First-principles data

Crystal & Space group & System & expt. & Theory & Remark & Result \\
\hline
B1 SnC & - & - & - & GGA-PBEsol & - & mass per unit volume 8.123 g/cm3; mean nearest-neighbour distance 2.373 angstrom; a-axis length 4.746 angstrom; mean bond length between the Sn site and its 6 nearest neighbours 2.373 angstrom \\
tetragonal Al3Ag & P4/mmm, no. 123 & -3% (001) biaxial strain, out-of-plane dimension fixed & - & GGA-PBE & doubtful & N(E) within ~0.2 eV of EF 0.340 states/eV per atom; ⟨vF⟩ 9.868 10⁵ m/s \\
rhombohedral Ta2KNaO6 & R3, no. 146 & external pressure of 2 GPa & - & HSE06@PBE & - & calculated minimum direct band gap 4.138 eV \\
tetragonal NiSi2 & I4/mcm, no. 140 & (001) biaxial strain, ε = +2.4% & - & rVV10 & - & calculated electronic band gap 0.00 eV \\
orthorhombic Fe2SrGe2 & Pmmn, no. 59 & - & - & GGA-PBE & - & magnetic moment 0.00 Bohr magnetons per atom \\
tetragonal Ti2LaNaO6 & P4/mmm, no. 123 & under uniaxial strain of +1.6% in the [110] direction, other dimensions fixed & - & GGA-PBEsol & - & strain energy Es 2.627 meV per atom; uniaxial stress (+ tensile, − compressive) 4.932 GPa \\
cubic GaReCo2 & Fm-3m, no. 225 & - & - & GGA-PBE & - & magnetic moment 0.84 Bohr magnetons per atom \\
L12 Pt3Fe & - & - & volume 14.42 Å³/atom (diffraction) & LDA & not the ground state & volume per atom 14.0 Å^3/atom \\
tetragonal CdHf2 & I4/mmm, no. 139 & - & - & MACE-MPA-0 (machine-learned potential) & without LO-TO splitting & highest optical phonon frequency at Γ 131 1/cm \\
ErNiBi & F-43m & on the lattice of ScNiBi & - & LDA & - & calculated electronic band gap 0.00 eV \\
hexagonal AgCo3 & P-6m2, no. 187 & in the Co3Pd lattice & - & WC & - & magnetic moment 1.18 Bohr magnetons per atom \\
NbMoS3Se & P3m1 & at 2 GPa & - & rev-vdW-DF2 & - & volume per atom 18.8 Å^3/atom \\
monoclinic Ge2SiN4 & Cc, no. 9 & (001) biaxial strain, ε = -0.5% & - & PBE+D3 & doubtful & hole conductivity effective mass (directional harmonic mean) 1.428 m_0 \\
Tl3AsS3 & R3m & +6.75% shear strain between [0001] and [11-20] & - & B3LYP & - & calculated electronic band gap 1.85 eV \\
Ga4SeS3 & P3m1 & +1% biaxial strain in the (0001) plane & - & PBE+D3(BJ) & - & (0001) out-of-plane strain -0.487 % \\
rhombohedral Ge2BiSbTe5 & R3m, no. 160 & - & - & HSE & - & calculated electronic band gap 0.41 eV \\
FeB-type TiSi & Pnma & - & - & LDA (VWN) & - & N(E) within ~0.2 eV of EF 0.318 states/eV per atom \\
orthorhombic RuZr2HfN2 & Amm2, no. 38 & - & - & SevenNet-l3i5 (machine-learned potential) & - & formation energy per atom -0.90 eV per atom \\
vacancy-ordered double perovskite Cs2TeCl6 & Fm-3m, no. 225 & -1% [110] uniaxial strain & - & PET-MAD-S 1.6 (machine-learned potential) & - & strain energy Es 0.201 meV per atom; uniaxial stress (+ tensile, − compressive) -0.188 GPa \\
monoclinic Al3GaSc2N6 & Cm, no. 8 & - & - & GGA-PBE & - & volume per atom 12.0 Å^3/atom \\
tetragonal Hf2ScKO6 & P4/mmm, no. 123 & - & - & HSE & - & calculated minimum direct band gap 3.528 eV \\
spinel In2ZnO4 & - & - & - & GGA-PBEsol & - & mass per unit volume 6.725 g/cm3; mean nearest-neighbour distance 2.065 angstrom; a-axis length 8.918 angstrom; mean bond length between the O site and its 4 nearest neighbours 2.139 angstrom \\
alpha-GeSe & Pnma, no. 62 & -1.5% [001] uniaxial strain & unstrained GeSe (Pnma): band gap 1.13 eV (single crystal, room-temperature absorption) & rev-vdW-DF2 & - & calculated electronic band gap 0.53 eV \\
Ge-II & - & - & Ge (Fd-3m): volume 22.64 Å³/atom (298 K, diffraction) & GGA-PBEsol & - & volume per atom 18.4 Å^3/atom \\
SnSSe & - & sheet & - & PET-MAD-S 1.6 (machine-learned potential) & without LO-TO splitting & highest optical phonon frequency at Γ 344 1/cm \\
tetragonal Ca2Hg2AsSb & P4mm, no. 99 & - & - & PET-OMat-S (machine-learned potential) & - & formation energy per atom -0.53 eV per atom \\
Cs2AgSbCl6 double perovskite & Fm-3m & +1% biaxial strain in the (110) plane & - & GGA-PBEsol & - & calculated minimum direct band gap 2.210 eV \\
trigonal Ti3WSe5Te3 & P3m1, no. 156 & - & - & rVV10 & - & volume per atom 24.3 Å^3/atom \\
cubic NaK2AsCl6 & Fm-3m, no. 225 & - & - & GGA-PBEsol & - & volume per atom 26.9 Å^3/atom \\
orthorhombic CaGe2 & Cmmm, no. 65 & - & - & revTPSS & - & N(E) within ~0.2 eV of EF 0.397 states/eV per atom; relative energy vs. the R-3m polymorph 87.31 meV per atom \\
wurtzite AlP & - & (0001) biaxial strain, ε = +1% & unstrained AlP (F-43m): band gap 2.45 eV (300 K) & HSE06@PBE & - & calculated electronic band gap 2.65 eV \\
Li2CaTa2O7 & I4/mmm & - & - & MACE-MPA-0 (machine-learned potential) & - & volume per atom 12.2 Å^3/atom \\